Computed values

| Crystal | Symmetry | System | experiment | Functional | Remark | Result |
|---|---|---|---|---|---|---|
| rock-salt LaTe | Fm-3m | - | volume = 33.32 Å³/atom (diffraction) | DFT (r2SCAN) | - | mean atomic volume 34.2 Å3/atom |
| Au3Ag3Sn2 intermetallic | Pm | under +3% shear between [001] and [010] | - | vdW-DF-C09 | doubtful | density of electronic states g(E) within roughly 0.2 eV on either side of the Fermi level 0.300 states/eV per atom |
| Hf2ZrSiO8 | I-4m2 | +1.5% biaxial strain in (001), no Poisson relaxation | - | DFT (PBEsol) | - | conduction-band effective mass 0.58 m_e |
| VNbO4 (vanadium niobium oxide) | Cmmm | +3% biaxial strain in (010), no Poisson relaxation | - | DFT (PBEsol) | - | average nearest-neighbor distance ⟨dNN⟩ 2.015 Å; shortest V–X distance (X in the first shell) 2.010 Å; maximum first-shell bond length around vanadium 2.024 Å |
| ReMoO6 (rhenium molybdenum oxide) | P4mm | - | - | DFT-LDA | doubtful: it includes the strain energy of another functional's geometry | formation energy per atom -2.17 eV per atom |
| LiCdAuSn intermetallic | F-43m | - | - | DFT-LDA | - | mean atomic volume 18.2 Å3/atom |
| ordered Sn0.25Si0.75 | P-4m2 | - | - | DFT (PBEsol) | without LO-TO splitting | highest-frequency Γ mode without LO–TO splitting 454 cm-1 |
| ScInAlN3 (scandium indium aluminum nitride) | P3m1 | - | - | DFT (r2SCAN) | - | calculated Eg (direct) 2.672 eV |